According to HSE06@PBE, wurtzite ZnTe has a calculated band gap of 2.27 eV. When ZnTe (P63mc) is measured, the band gap is 2.3 eV (nanostructure, micro-photoluminescence of single nanowires at room temperature). At the HSE06@PBE level, ordered Ba₀.₅Sr₀.₅F₂ (No. 123) shows a calculated band gap of 8.69 eV. According to hybrid DFT (HSE06), a two-dimensional crystal of ordered In₀.₅Ga₀.₅S₀.₅Se₀.₅ (No. 160) (number of layers: 2) has a calculated band gap of 2.00 eV. According to DFT-PBEsol, Al₄In₂As₃P₃ (No. 156) has a calculated band gap of 0.89 eV. At the DFT-PBE level, the (110) surface of NbWC2 (P4/mmm) (6.6 Å film) shows a calculated band gap of 0.00 eV. According to HSEsol, the (100) surface of HfO2 (Pca21) (7.8 Å film) (remark: doubtful: the cells may differ in a second way, such as a distortion that only some of them made, so their differences needn't come from the stated change) has a calculated band gap of 5.56 eV. Experimentally, bulk HfO2 (phase not stated) has a band gap of 5.8 eV (approximate). According to HSE06@PBE, a two-dimensional crystal of 3R-MoSe₂ (number of layers: 2) has a calculated band gap of 1.60 eV. In experiments on MoSe2 (3-layer polytype, R3m), the optical gap is 1.4 eV (nanostructure, 2 layers, 4 K, photoluminescence). At the r2SCAN+D3(BJ) level, ordered WSe₁.₅S₀.₅ (No. 8) shows a calculated band gap of 1.02 eV. At the PBE0@PBE level, a sheet of Sn3S2Se4 shows a calculated band gap of 2.32 eV. According to r2SCAN+rVV10, Al3GaN3As (Amm2) has a calculated band gap of 0.00 eV. At the DFT-PBEsol level, the (101) surface of Bi2O2Se (I4/mmm) (3.7 Å film) shows a calculated band gap of 1.70 eV. According to DFT-PBEsol, a film, in (11-20) orientation, of ordered In₀.₅Ga₀.₅P₀.₅As₀.₅ (roughly 8 angstroms thick, using the ordered phase's crystallographic axes) has a calculated band gap of 1.41 eV. At the HSE06@PBE level, the magnesium mercury telluride MgHg₂Te₃ (No. 119) shows a calculated band gap of 0.84 eV. According to DFT (r2SCAN), the (10-11) surface of Ir₄Cd intermetallic (No. 166) (4.7 Å thick) has a calculated band gap of 0.00 eV. According to DFT-PBE, beta-HGaO₂ has a calculated band gap of 2.98 eV. Experimentally, HGaO2 (α, orthorhombic, Pnma) has an optical gap of 5.27 eV (direct allowed, sol-gel film on quartz annealed at 300 C, UV-VIS absorption). At the HSE06@PBE level, the (100) surface of ordered Ga₀.₅Al₀.₅N (No. 31) (7.9 Å thick) shows a calculated band gap of 3.34 eV. According to DFT-PBE, the (11-20) surface of ordered PbSe₀.₅Te₀.₅ (No. 166) (9.0 Å thick) has a calculated band gap of 1.05 eV. Experimentally, bulk PbSe0.5Te0.5 (alloy, Fm-3m) has a band gap of 0.3 eV (300 K, optical gap). According to HSE06@PBE, the (001) surface of alpha-cristobalite GeO₂ (7.2 Å thick) has a calculated band gap of 4.15 eV. In experiments on bulk GeO2 (amorphous), the optical gap is 5.6 eV (absorption edge, fused glass). At the DFT-PBE level, the (11-20) surface of ordered InP₀.₅Sb₀.₅ (No. 156) (4.4 Å thick) shows a calculated band gap of 1.59 eV. At the DFT-PBEsol level, the scandium indium tantalum oxide ScInTa₂O₈ (No. 8) shows a calculated band gap of 2.87 eV. According to PBE+D3(BJ), the (0001) surface of beta-Ge3N4 (P63/m) (4.7 Å film) has a calculated band gap of 0.41 eV. At the DFT (r2SCAN) level, a (010) film of NiCu2 (about 11 Å thick) shows a calculated band gap of 0.00 eV. At the rev-vdW-DF2 level, the (100) surface of tetragonal SrTiO3 (I4/mcm) (8.2 Å film) shows a calculated band gap of 2.45 eV. Measurements on bulk SrTiO3 (perovskite, I4/mcm) find a band gap of 3.22 eV (single crystal, 8 K, photoluminescence). According to DFT (LDA), the (010) surface of zirconium ruthenium phosphide ZrRuP (No. 62) (7.7 Å thick) has a calculated band gap of 0.00 eV. In experiments on bulk ZrRuP (Pnma), the band gap is 0 eV (a metal, no gap). At the DFT-PBE level, CsRbH2 (P4/mmm) shows a calculated band gap of 2.09 eV. According to DFT (LDA), ordered Mg₀.₅Zn₀.₅O (No. 123) has a calculated band gap of 1.55 eV. When Mg0.5Zn0.5O (alloy) is measured, the band gap is 4.5 eV (film). According to MS2, ZnCdSn2O6 (R3) has a calculated band gap of 1.47 eV. At the HSE06@PBE level, the (001) surface of columbite-type SnO₂ (5.3 Å thick) shows a calculated band gap of 2.16 eV. When SnO2 (Pbcn) is measured, the band gap is 3.74 eV (film, optical transmission). At the BLYP level, the (001) surface of beta-FeB (Pnma) (4.0 Å film) shows a calculated band gap of 0.00 eV. When bulk FeB (Pnma) is measured, the band gap is 0 eV (a metal, no gap). According to DFT (LDA), the (11-20) surface of ferroelectric TaLiO₃ (No. 161) (7.7 Å thick) has a calculated band gap of 2.95 eV. Experiment gives bulk TaLiO3 (R3c) a band gap of 4.7 eV. At the DFT (LDA) level, a film, in (100) orientation, of NbAsP (thickness t ≈ 8 Å (ordered-cell indices), Sb substitution at the outermost As sites) shows a calculated band gap of 0.00 eV. At the DFT (r2SCAN) level, cinnabar-type HgSe shows a calculated band gap of 1.26 eV. In the lab, HgSe (F-43m) shows a band gap of 0.0 eV (zero-gap material).